Simulation summary

tetragonal ZnSc2LaN (space group P4/mmm)
functional: MACE-MPA-0 (machine-learned potential)
bulk elastic modulus: 84 GPa

orthorhombic ordered Hf0.5Ti0.5O2 (space group Cmmm)
functional: HSE
bulk elastic modulus: 240 GPa
measured: Hf0.5Ti0.5O2 (columbite-type (alpha-PbO2), disordered cations, Pbcn): bulk modulus 147 GPa (ceramic, 300 K, high-pressure x-ray diffraction)

rhombohedral SrPbPBr (space group R3m), on the lattice of BaSrPBr
functional: r²SCAN
bulk elastic modulus: 15 GPa

tetragonal ordered BaSe0.8Te0.2 (space group I4/m)
functional: GGA-PBEsol
bulk elastic modulus: 38 GPa

orthorhombic Ni5CoFe (space group Imm2)
functional: EAM (force field)
bulk elastic modulus: 170 GPa

CdIn2GeSb4 (space group I-42m)
functional: MACE-MPA-0 (machine-learned potential)
bulk elastic modulus: 42 GPa

PbH4O2Br2 (space group C2/m)
functional: MACE-MPA-0 (machine-learned potential)
remark: doubtful: it relaxed to a cell whose proportions differ from the given one's by over 8%
bulk elastic modulus: 11 GPa

rhombohedral ordered Sn0.5Ge0.5Sc2Te4 (space group R3m)
functional: PET-MAD-S 1.6 (machine-learned potential)
bulk elastic modulus: 41 GPa

ZrCdAl2 (space group P4/mmm), on the lattice of ZrGaAl2
functional: HSEsol+SOC
bulk elastic modulus: 149 GPa

tetragonal Ga3CrMn2 (space group P4/mmm)
functional: PET-OMat-S (machine-learned potential)
remark: not the ground state
bulk elastic modulus: 93 GPa

monoclinic RuCo4Ir3 (space group Cm)
functional: PET-OMat-S (machine-learned potential)
bulk elastic modulus: 202 GPa

rhombohedral SnNi2PtSc4 (space group R-3m)
functional: r²SCAN
bulk elastic modulus: 112 GPa

GaAl4N5 (space group I4/m)
functional: PET-MAD-S 1.6 (machine-learned potential)
bulk elastic modulus: 253 GPa

RuGe (space group P6/mmm), on the lattice of FeGe
functional: PET-OMat-S (machine-learned potential)
bulk elastic modulus: 338 GPa

Rb2Ag2TiSe4 (space group C222)
functional: PET-MAD-S 1.6 (machine-learned potential)
bulk elastic modulus: 24 GPa

tetragonal FeOsCaP2 (space group I-4m2)
functional: GGA-PBEsol
bulk elastic modulus: 124 GPa

orthorhombic Pt8Nb3Zr (space group Immm)
functional: GGA-PBEsol
bulk elastic modulus: 247 GPa

orthorhombic NiLa2P (space group Pnma)
functional: GGA-PBEsol
bulk elastic modulus: 72 GPa

orthorhombic Al2Ga3Hf3 (space group Pmmm), on the lattice of Ti3Ga3Al2
functional: r²SCAN
bulk elastic modulus: 183 GPa

trigonal AlGa5As4Sb2 (space group P3m1)
functional: PET-OMat-S (machine-learned potential)
bulk elastic modulus: 54 GPa

monoclinic TaIrO4 (space group P2/c)
functional: GGA-PBEsol
bulk elastic modulus: 243 GPa

tetragonal Cu2NiPd3 (space group P4/mmm)
functional: r²SCAN
bulk elastic modulus: 179 GPa

Y2TiAg6 (space group P6/mmm)
functional: MACE-MPA-0 (machine-learned potential)
bulk elastic modulus: 73 GPa

MoRh3Pt4 (space group I4/mmm)
functional: PET-OMat-S (machine-learned potential)
bulk elastic modulus: 244 GPa

cubic Ni2Mg (space group Fd-3m)
functional: r²SCAN
bulk elastic modulus: 139 GPa

Cs6BiSbSe6 (space group R3m)
functional: GGA-PBEsol
bulk elastic modulus: 12 GPa

trigonal Cd3Mg3S4Se2 (space group P3m1)
functional: r²SCAN
bulk elastic modulus: 57 GPa

cubic BiNaCs2Br6 (space group Fm-3m)
functional: GGA-PBEsol
bulk elastic modulus: 17 GPa

cubic Tl2Ti6O (space group Fm-3m)
functional: r²SCAN
bulk elastic modulus: 136 GPa

orthorhombic NiIr5 (space group Cmmm)
functional: SevenNet-l3i5 (machine-learned potential)
bulk elastic modulus: 319 GPa

tetragonal Ag2NiY3 (space group P4/mmm)
functional: MACE-MPA-0 (machine-learned potential)
bulk elastic modulus: 67 GPa

Pd4AgGa (space group Cmmm)
functional: GGA-PBEsol
bulk elastic modulus: 177 GPa